Task: estimate the PET-OMat-S (machine-learned potential) result for MoB2 (P63/mmc, #194) (at the lattice parameters of CrB2) (remark: without LO-TO splitting).
Answer: top optical phonon 1068 cm⁻¹

Q: What does PBEsol give for YNiAl5 (P4/mmm, #123) (remark: without LO-TO splitting)?
A: The top optical phonon is 376 cm⁻¹.

Task: estimate the PBEsol result for Al2In2BiAsSb2 (Fmm2, #42) (remark: without LO-TO splitting).
Answer: top optical phonon 319 cm⁻¹

Task: estimate the rVV10 result for SnTe (Pnma) (-1% biaxial strain in the (100) plane) (remark: without LO-TO splitting).
Answer: top optical phonon 130 cm⁻¹

Q: What does PBEsol give for ordered Hg0.5Cd0.5Se0.75Te0.25 (P-4m2, #115) (remark: without LO-TO splitting)?
A: The top optical phonon is 177 cm⁻¹.

Q: What does r²SCAN give for BaBiBS4 (C2/m, #12) (remark: without LO-TO splitting)?
A: The top optical phonon is 906 cm⁻¹.

Q: What does r²SCAN give for In4GaP3As2 (Imm2) (remark: without LO-TO splitting)?
A: The top optical phonon is 334 cm⁻¹.

Q: What does r²SCAN give for TiMnRhGe (F-43m, #216) ((001)-plane biaxial strain: +0.8%) (remark: without LO-TO splitting)?
A: The top optical phonon is 269 cm⁻¹.

Q: What does PET-MAD-S 1.6 (machine-learned potential) give for Sr2SH2 (I4/mmm, #139) (remark: without LO-TO splitting)?
A: The top optical phonon is 1005 cm⁻¹.

Q: What does MACE-MPA-0 (machine-learned potential) give for β-WP2 ((100)-plane biaxial strain: -2%) (remark: without LO-TO splitting)?
A: The top optical phonon is 450 cm⁻¹.
Experiment gives unstrained WP2 (Cmc21) a highest zone-centre phonon of 550 cm⁻¹ (single crystal, Raman scattering).

Q: What does PBEsol give for Hg2As3Br (C2/c, #15) (remark: without LO-TO splitting)?
A: The top optical phonon is 258 cm⁻¹.

Q: What does HSE12 give for AgAuIn2 (P4/mmm, #123) (P = 10 GPa) (remark: without LO-TO splitting)?
A: The top optical phonon is 207 cm⁻¹.

Q: What does PET-MAD-S 1.6 (machine-learned potential) give for Sr4Te3 (R-3m, #166) (uniaxial strain ∥ [11-20]: -1%) (remark: without LO-TO splitting)?
A: The top optical phonon is 160 cm⁻¹.

Task: estimate the r²SCAN result for ordered Cd0.2Zn0.8Se (R3m, #160) ((0001)-plane biaxial strain: -0.75%) (remark: without LO-TO splitting).
Answer: top optical phonon 242 cm⁻¹

Task: estimate the HSE06 result for AuPAs (P3m1, #156) (remark: without LO-TO splitting).
Answer: top optical phonon 304 cm⁻¹

Q: What does PBEsol give for ordered Sn0.1Si0.3Ge0.6 (Cm, #8) (+2.25% [010]/[100] shear strain) (remark: without LO-TO splitting)?
A: The top optical phonon is 392 cm⁻¹.